## CuSe in P4/nmm, sheet, 4 layers
PBE+D3(BJ) results
work function φ: 5.50 eV

## (110) 3C-SiC surface, 4.7 Å film with H-terminated surfaces
PET-MAD-S 1.6+D3(BJ) (machine-learned potential) results
surface energy referenced to the bulk and molecular H$_{2}$: 0.262 J m⁻²

## ordered Al0.5In0.5GaZnO4 in Pm, #6
LDA results
remark: doubtful
harmonic mean of the directional hole effective masses: 1.200 m_e

## B20 NiSi in P213, (001) surface, 4.5 Å film
r²SCAN results
remark: doubtful: it includes the strain energy of another functional's geometry
specific surface energy: 1.03 J m⁻²

## tetragonal RuNiSi$_{2}$ in P4/mmm, $\mathrm{Pd_{Ru}}$ defect, 1/8 substitution
PET-MAD-S 1.6 (machine-learned potential) results
ΔE$_{sub}$: 1.48 eV

## (11$\bar{2}$0) trigonal CaCdZnSb$_{2}$ surface in P3m1, 4.5 Å thick layer
GGA-PBEsol results
calculated minimum direct band gap: 1.376 eV

## D022 VAl3 in I4/mmm, (100) surface, 9.4 Å film
PW91 results
density of states N(E) averaged over approximately E$_{F}$ ± 0.2 eV: 0.637 states/eV per atom

## LiSrTiH6 in F-43m
HSEsol results
calculated max. energy gap near E$_{F}$: 2.333 eV
calculated gap between the highest occupied and lowest unoccupied levels: 0.000 eV
maximum site-projected spin moment: 0.484 μB

## tetragonal LiCaSb in P4/nmm, at a (001) biaxial strain of +1%, indices referred to the ordered structure's axes
GGA-PBEsol results
cell length a: 4.525 Å
length of lattice vector c: 7.202 Å

## monoclinic SrTiGeO$_{5}$ in P2$_{1}$/c
GGA-PBEsol results
cell length a: 6.789 Å
b: 9.048 Å
length of lattice vector c: 7.223 Å
lattice angle β of the conventional cell: 113.6 °
experiment: a = 6.785 Å (298 K, powder X-ray diffraction, on the paper's own axes)

## Hf2Zr2CN3 in R-3m, neutral Zr vacancy, 32-atom cell, from the pure elements
r²SCAN results
remark: doubtful
ΔE$_{f}$: 2.95 eV

## antifluorite Mg2Ge in Fm-3m
HSE06@PBE results
calculated minimum direct band gap: 1.524 eV
experiment: smallest direct gap 1.64 eV (antifluorite, E0 transition at k = 0, tentative assignment, electroreflectance)

## M'-YTaO4 in P2/c, (010) surface, 11.1 Å film
PBE0@PBE results
electron affinity (EA): 2.40 eV

## orthorhombic HfN in Immm
GGA-PBEsol results
V/N: 11.3 Å³/atom
experiment: HfN (Fm-3m): volume 11.53 Å³/atom (diffraction)

## (001) orthorhombic Ba$_{2}$CuO$_{3}$ surface in Immm, 6.5 Å thick layer
r²SCAN results
remark: doubtful: it includes the strain energy of another functional's geometry
specific surface energy: 0.45 J m⁻²

## monoclinic NbSnSe$_{4}$ in P2/m
PBE+D3(BJ) results
mean Se–neighbor distance (3 nearest neighbors): 2.682 Å

## (100) orthorhombic Ni$_{3}$Fe surface in Pmmn, 4.1 Å thick layer
GGA-PBE results
nearest-neighbor distance averaged over all atoms: 2.425 Å
vertical distance between the film's topmost and bottommost nuclei: 1.974 Å
shortest interatomic distance d$_{min}$: 2.421 Å

## rhombohedral Zn$_{2}$NCl in R3m
PBE+D3(BJ) results
Voigt–Reuss–Hill shear modulus: 16.64 GPa
Young's modulus (Voigt–Reuss–Hill average): 44.83 GPa
single-crystal elastic constant C11: 138.2 GPa
single-crystal elastic constant C12: 65.47 GPa
single-crystal elastic constant C13: 13.93 GPa
single-crystal elastic constant C33: 51.77 GPa

## NiPtPdAu in Cm
MACE-MPA-0 (machine-learned potential) results
formation energy: 0.05 eV atom⁻¹

## In4 S2 Se1 Te1 in Cm, no. 8, freestanding sheet, 2L
r2SCAN+D3(BJ) results
remark: doubtful
electron affinity (EA): 4.13 eV

## orthorhombic Sc$_{3}$Al$_{2}$N$_{5}$ in Immm
PET-MAD-S 1.6 (machine-learned potential) results
formation energy: -1.86 eV atom⁻¹

## hexagonal TlBi$_{2}$ in P6/mmm, $\mathrm{Ge_{Tl}}$ defect, 1/12 substitution
SCAN results
remark: doubtful
density of states N(E) averaged over approximately E$_{F}$ ± 0.4 eV: 0.440 states/eV per atom

## trigonal GaAlP$_{2}$ in P3m1
GGA-PBEsol results
cell length a: 3.846 Å
length of lattice vector c: 6.333 Å
mass density: 3.247 g/cm^3
nearest-neighbor distance averaged over all atoms: 2.359 Å
mean P–neighbor distance (4 nearest neighbors): 2.362 Å

## orthorhombic ZrTiNbN$_{3}$ in Imm2
r²SCAN results
V/N: 10.8 Å³/atom